Formula & Space group & Case & expt. & Functional & Remark & Result \\
\hline
Ba$_3$SSe$_2$ & P$\bar{3}$m1 & - & - & TASK & - & calculated largest eigenvalue gap in the neighborhood of the Fermi level 3.478 eV; calculated E$_{LUMO}$ − E$_{HOMO}$ 3.478 eV \\
LiAgGa$_2$S$_4$ & I$\bar{4}$2m & - & - & rSCAN & - & calculated largest eigenvalue gap in the neighborhood of the Fermi level 1.881 eV; calculated E$_{LUMO}$ − E$_{HOMO}$ 1.881 eV \\
ZnAl2Se4 & P-42m & Ga substituting for Zn, 1 in 8 & undoped ZnAl2Se4 (I-4): band gap 3.5 eV (single crystal, 298 K) & LC-ωPBE & doubtful & calculated largest eigenvalue gap in the neighborhood of the Fermi level 4.647 eV \\
Hg$_2$Zn$_5$S$_6$Se & P1 & neutral vacancy on the Zn sublattice (V$_{Zn}$) (site 3 of 5), 28-atom cell & - & DFT-LDA & - & calculated largest eigenvalue gap in the neighborhood of the Fermi level 0.841 eV; calculated E$_{LUMO}$ − E$_{HOMO}$ 0.000 eV \\
ordered Hg$_{0.25}$Zn$_{0.75}$S$_{0.75}$Se$_{0.25}$ & P3m1 & Au on the Zn site (Au$_{Zn}$) (site 6 of 6), 1 in 18 & - & DFT (PBEsol) & - & calculated largest eigenvalue gap in the neighborhood of the Fermi level 0.349 eV; calculated E$_{LUMO}$ − E$_{HOMO}$ 0.000 eV \\
CsSrF$_3$ & R$\bar{3}$c & neutral vacancy on the F sublattice (V$_{F}$), 30-atom cell & - & r2SCAN meta-GGA & - & calculated largest eigenvalue gap in the neighborhood of the Fermi level 5.208 eV; calculated E$_{LUMO}$ − E$_{HOMO}$ 0.577 eV \\
wurtzite-derived Zn$_2$PN$_3$ & - & Ni on the P site (Ni$_{P}$), 12.5% Ni & undoped Zn2PN3 (Cmc21): band gap 3.8 eV (powder, 295 K, diffuse reflectance) & r²SCAN-L & - & calculated largest eigenvalue gap in the neighborhood of the Fermi level 1.856 eV; calculated E$_{LUMO}$ − E$_{HOMO}$ 0.255 eV \\
Sr$_2$OsO$_6$ & P$\bar{3}$ & - & - & DFT (PBEsol) & - & calculated largest eigenvalue gap in the neighborhood of the Fermi level 0.939 eV; calculated E$_{LUMO}$ − E$_{HOMO}$ 0.939 eV \\
Ca$_2$HgI$_4$ & R$\bar{3}$m & neutral vacancy on the Ca sublattice (V$_{Ca}$), 28-atom cell & - & DSH & doubtful & calculated largest eigenvalue gap in the neighborhood of the Fermi level 2.569 eV \\
Ag$_2$BiO$_3$ & Pnn2 & - & band gap 1.25 eV (orthorhombic Pnn2, ceramic, spectroscopic ellipsometry) & HISS & doubtful & calculated largest eigenvalue gap in the neighborhood of the Fermi level 1.963 eV \\
AgNCO & Cmcm & - & optical gap 4.0 eV (optical) & rev-vdW-DF2 & - & calculated largest eigenvalue gap in the neighborhood of the Fermi level 1.948 eV; calculated E$_{LUMO}$ − E$_{HOMO}$ 1.948 eV \\
ordered In$_{0.5}$Al$_{0.5}$Se & Cc & Bi on the Se site (Bi$_{Se}$) (site 2 of 2), 1 in 16 & - & HSE06 hybrid DFT & - & calculated largest eigenvalue gap in the neighborhood of the Fermi level 0.350 eV \\
KAuBr$_6$ & P$\bar{1}$ & - & - & GW (G0W0 from PBE) & - & calculated largest eigenvalue gap in the neighborhood of the Fermi level 2.871 eV; calculated E$_{LUMO}$ − E$_{HOMO}$ 2.871 eV \\
HfS$_2$Cl$_2$ & - & I on the Cl site (I$_{Cl}$) in a sheet, 1 in 12 & - & HSE03 & - & calculated largest eigenvalue gap in the neighborhood of the Fermi level 2.517 eV; calculated E$_{LUMO}$ − E$_{HOMO}$ 2.517 eV \\
HAlSO$_5$ & C2/c & - & - & r2SCAN meta-GGA & - & calculated largest eigenvalue gap in the neighborhood of the Fermi level 6.845 eV; calculated E$_{LUMO}$ − E$_{HOMO}$ 6.845 eV \\
rocksalt AgBr & - & Cl on the Br site (Cl$_{Br}$), 1 in 16 & undoped AgBr (Fm-3m): band gap 2.68 eV & HSE06 hybrid DFT & - & calculated largest eigenvalue gap in the neighborhood of the Fermi level 2.025 eV; calculated E$_{LUMO}$ − E$_{HOMO}$ 2.025 eV \\
Sr3CaHf4O12 & Pm & - & - & r²SCANh & - & calculated largest eigenvalue gap in the neighborhood of the Fermi level 5.699 eV; calculated E$_{LUMO}$ − E$_{HOMO}$ 5.699 eV \\
Rb2CdPb & Cmcm & - & - & HSE06 hybrid DFT & - & calculated largest eigenvalue gap in the neighborhood of the Fermi level 0.480 eV; calculated E$_{LUMO}$ − E$_{HOMO}$ 0.480 eV \\
Ba$_4$SbBiO & I4mm & S on the Sb site (S$_{Sb}$), 1 in 5 & - & HSE06 hybrid DFT & - & calculated largest eigenvalue gap in the neighborhood of the Fermi level 1.173 eV; calculated E$_{LUMO}$ − E$_{HOMO}$ 0.000 eV \\
CsHF & C2/m & neutral Cs vacancy, 24-atom cell & - & DFT-LDA & - & calculated largest eigenvalue gap in the neighborhood of the Fermi level 2.722 eV; calculated E$_{LUMO}$ − E$_{HOMO}$ 0.651 eV \\
Ba$_2$CdH$_6$ & I4/mmm & - & - & HISS & - & calculated largest eigenvalue gap in the neighborhood of the Fermi level 2.570 eV; calculated E$_{LUMO}$ − E$_{HOMO}$ 2.570 eV \\
orthorhombic perovskite ZnGeO$_3$ & - & Mg on the Ge site (Mg$_{Ge}$), 1 in 8 & - & B3LYP & - & calculated largest eigenvalue gap in the neighborhood of the Fermi level 3.304 eV; calculated E$_{LUMO}$ − E$_{HOMO}$ 0.789 eV; total spin moment per cell 2 μ_B; maximum site-projected spin moment 0.241 μ_B \\
cinnabar-type HgSe & P3$_2$21 & - & HgSe (F-43m): band gap 0.0 eV (zero-gap material) & DFT-LDA & - & calculated largest eigenvalue gap in the neighborhood of the Fermi level 0.847 eV; calculated E$_{LUMO}$ − E$_{HOMO}$ 0.847 eV \\
Be2H3BO5 & P1 & neutral O vacancy (site 2 of 5), 33-atom cell & - & PBE0-1/3 & - & calculated largest eigenvalue gap in the neighborhood of the Fermi level 7.162 eV; calculated E$_{LUMO}$ − E$_{HOMO}$ 7.162 eV \\